Simulation summary

With DFT-r2SCAN, we obtain for Pb2SrCaTi4O12 (I4/mmm) (on the lattice of Ba2SrCaTi4O12) a theoretical minimum vertical band gap of 2.387 eV.
With LAK, we obtain for a free-standing 2D crystal of Ga5SbSe9 a theoretical minimum vertical band gap of 1.781 eV.
With PBE+D3, we obtain for Ga6Se5S (Cm) a theoretical minimum vertical band gap of 0.867 eV.
Calculations on LaLuAl2O6 (P4/mmm) (at 5 GPa) with HSE06@PBE yield a theoretical minimum vertical band gap of 5.487 eV.
Calculations on cubic Ca3PCl3 (+2.4% shear deformation between [110] and [001]) with revTPSS yield a theoretical minimum vertical band gap of 1.871 eV.
With HSE06+D3(BJ), we obtain for CaCl2 (Fm-3m) (+2% biaxial strain in the (001) plane) a theoretical minimum vertical band gap of 6.172 eV. In the lab, unstrained CaCl2 (Pnnm) shows a band gap of 10.5 eV (single crystal, XPS and quantum yield).
Calculations on MoWS2Se2 (#160) (at p = 2 GPa) with rev-vdW-DF2 yield a theoretical minimum vertical band gap of 1.567 eV. In experiments on MoWS2Se2 (alloy, P63/mmc), the optical gap is 1.74 eV (nanostructure, UV-Vis absorbance).
With PBEsol0, we obtain for WZ GaAs a theoretical minimum vertical band gap of 1.670 eV. In experiments on GaAs (F-43m), the band gap is 1.43 eV (bulk).
Calculations on Sc2AlN3 (I4/mmm) with GW (G0W0@PBE) yield a theoretical minimum vertical band gap of 1.524 eV.
With GW (G0W0@PBE), we obtain for cubic perovskite SnMgO3 a theoretical minimum vertical band gap of 3.203 eV.
Calculations on ordered TlCl0.8I0.2 (#123) with HSE03 yield a theoretical minimum vertical band gap of 2.974 eV.
With PBE0@PBE, we obtain for MgAl2ZrO6 (R32) a theoretical minimum vertical band gap of 6.335 eV.
With HSE06@PBE, we obtain for Li4RbCsCl6 (#12) ((001) biaxial strain, ε = +1%) a theoretical minimum vertical band gap of 6.364 eV.
With GW (G0W0@PBE), we obtain for AlLiS2 (#156) ((0001) biaxial strain, ε = +3%) a theoretical minimum vertical band gap of 3.026 eV.
With DFT-HSE06, we obtain for TiZrSrBaO6 (#25) (uniaxially strained by -0.8% along [001]) a theoretical minimum vertical band gap of 3.928 eV.
With r²SCAN+D3(BJ), we obtain for β-Si3N4 (P63/m) (started as P63/m) a theoretical minimum vertical band gap of 5.239 eV. Experiment gives Si3N4 (γ, spinel, Fd-3m) a band gap of 5.05 eV.